Calculated properties

[r2SCAN+rVV10] Ta8Ir [I4/mmm]: atomic volume = 17 Å^3/atom
[r2SCAN] Pr₂Pt₄Al₃ [No. 64]: atomic volume = 19 Å^3/atom
[r2SCAN+rVV10] Pd₅Cd₂In [No. 139]: atomic volume = 16 Å^3/atom
[PBEsol] Sr₃Ni₄In₄ [No. 217]: atomic volume = 22 Å^3/atom
[r2SCAN] CaSb₂Te₄ [No. 166]: atomic volume = 34 Å^3/atom
[r2SCAN] Zr₂Al₄C₅ [No. 166]: atomic volume = 12 Å^3/atom; vs experiment: Zr2Al4C5 (R3m): volume 11.86 Å³/atom (diffraction)
[r2SCAN+rVV10] otavite (CdCO₃) [No. 167]: atomic volume = 11 Å^3/atom; vs experiment: volume 11.39 Å³/atom (diffraction)
[r2SCAN] ThAgSn₂ [No. 123]: atomic volume = 25 Å^3/atom
[r2SCAN] Ta₂V₂CN [No. 8]: atomic volume = 12 Å^3/atom
[r2SCAN] SrCd₂In [No. 38]: atomic volume = 27 Å^3/atom
[r2SCAN] Li₅Mg₂Ag₅ [No. 12]: atomic volume = 17 Å^3/atom
[r2SCAN+U] MgNi9O10 [P-1]: atomic volume = 9 Å^3/atom
[r2SCAN] L12 TaRh₃ [No. 221]: atomic volume = 14 Å^3/atom; vs experiment: volume 14.38 Å³/atom (diffraction)
[r2SCAN] Zn₃BeS₄ [No. 160]: atomic volume = 18 Å^3/atom
[r2SCANh] anti-Ruddlesden–Popper Ca₄As₂O [No. 139]: atomic volume = 23 Å^3/atom
[r2SCAN] Hf₃Cu₄Ga₄ [No. 71]: atomic volume = 15 Å^3/atom